First-principles data

Compound & Space group & Case & measured & Method & Remark & Result \\
\hline
Nb8Al2C3N3 & P-3m1 & - & - & MACE-MPA-0 (machine-learned potential) & - & incompressibility 227 GPa \\
YGe3 & Cmcm & -3% biaxial strain in the (001) plane & - & r2SCAN & - & maximum first-shell Ge–neighbour separation r_max 2.970 angstrom; out-of-plane strain ε_⊥ for the (001) orientation 2.034 % \\
Ti4ZrN5 & Immm & - & - & PET-OMAD-S (machine-learned potential) & - & mean atomic volume 10 Å³/atom \\
AlCoAg & I4mm & - & - & revPBE & - & density of states N(E) averaged over approximately E_F ± 0.2 eV 0.478 states/eV per atom \\
Ir2GaSn & P-6m2 & - & - & PBE & - & theoretical band gap E_g 0.0 eV \\
Ga2InAs3 & Cm & - & - & LDA & doubtful: it includes the strain energy of another functional's geometry & energy relative to the Pm ordering with 50% unlike pairs 6.417 meV atom⁻¹ \\
IrRu & P4/mmm & - & - & MACE-MPA-0 (machine-learned potential) & - & formation energy 0.0 eV per atom \\
FeNaK3Cl6 & R-3m & - & - & LDA & doubtful: it includes the strain energy of another functional's geometry & formation energy -1.7 eV per atom \\
AlGaB2N4 & P3m1 & - & - & LDA & - & density of states N(E) averaged over approximately E_F ± 0.2 eV 0.166 states/eV per atom \\
CdZnTe2 & P-4m2 & at 4.5 GPa & - & PBEsol & - & theoretical lowest direct bandgap 1.249 eV \\
MoWS4 & - & two-dimensional structure, -0.75% biaxial strain in its plane & - & GLLB-SC & - & theoretical lowest direct bandgap 2.570 eV \\
Ga2BaH2 & P-3m1 & - & - & WC & - & density of states N(E) averaged over approximately E_F ± 0.2 eV 0.062 states/eV per atom \\
Pb4SiGe3 & Pm & - & - & SCAN & doubtful: it includes the strain energy of another functional's geometry & formation energy 0.3 eV per atom \\
SnSi3C4 & Amm2 & +0.8% uniaxial strain along [100] & - & PBEsol & - & m_h* (harmonic average over directions) 0.449 m_e; energy difference ΔE with respect to the unstrained lattice 0.829 meV atom⁻¹; uniaxial stress σ (positive in tension) 2.902 GPa \\
MgSiN2 & R3m & - & MgSiN2 (wurtzite-type superstructure, orthorhombic, Pna21): band gap = 5.6 eV (powder, X-ray absorption and emission spectroscopy) & r2SCAN & - & theoretical band gap E_g 1.9 eV \\
LaYN2 & P-1 & - & - & LDA & - & theoretical band gap E_g 0.0 eV \\